1. LiTi3N (space group Pm-3m): PBE formation energy per atom -0.60 eV per atom
2. Cs2SrCaBr6 (space group I4/m): r²SCAN+rVV10 formation energy per atom -2.27 eV per atom
3. GdRu4Si3B (space group P4/nmm): PBE largest local moment 6.94 μ_B, μ_0M 0.64 T, magnitude of the spin polarisation of the Fermi-level density of states 3 %, magnetic energy difference ΔE = E_other − E_FM (lowest-energy other order) 1 meV per magnetic atom
4. MnWF6 (space group R-3): r²SCAN+U magnetic energy difference ΔE = E_other − E_FM (lowest-energy other order) -18 meV per magnetic atom
5. Lu3O4F (space group C2/c): r2SCAN theoretical density 9.13 g/cm3, energy relative to competing phases 189 meV atom⁻¹, E_coh per atom 6.93 eV per atom
6. chalcopyrite-type LiPN2: r²SCAN+rVV10 atomic volume 9.2 Å3/atom [experiment: volume 9.31 Å³/atom (diffraction)]
7. orthorhombic BeSiN2 (space group Pna21): AFQMC on cohesion (against r²SCAN) ΔE_coh (AFQMC − DFT) 0.01 eV per atom
8. AuSeF7 (space group P1): r²SCAN+D4 formation energy per atom -1.51 eV per atom
9. TiFe6Ge6 (space group P6/mmm): r2SCAN net magnetization 0.00 μB/atom
10. TiV (space group Pm-3m): PBE net magnetization 0.00 μB/atom
11. Cr2VMoO8 (space group Immm): r²SCAN+U (remark: the magnetic order is undecided) largest local moment 2.37 μ_B, μ_0M 0.67 T, magnetic energy difference ΔE = E_other − E_FM (lowest-energy other order) 0.5 meV per magnetic atom
12. Gd6MnBi2 (space group P-62m): r2SCAN bulk modulus K 53 GPa
13. rhombohedral perovskite LaCrO3: r²SCAN+U maximum altermagnetic splitting ΔE_max 0.14 eV
14. Ti9O (space group P-1): PBE net magnetization 0.00 μB/atom
15. CeWC2 (space group Pnma): r2SCAN theoretical density 10.71 g/cm3, energy relative to competing phases -37 meV atom⁻¹, E_coh per atom 7.14 eV per atom, electronic density of states at the Fermi level N(E_F) 0.40 per eV per atom
16. FeAs (space group P4/nmm): r2SCAN net magnetization 0.00 μB/atom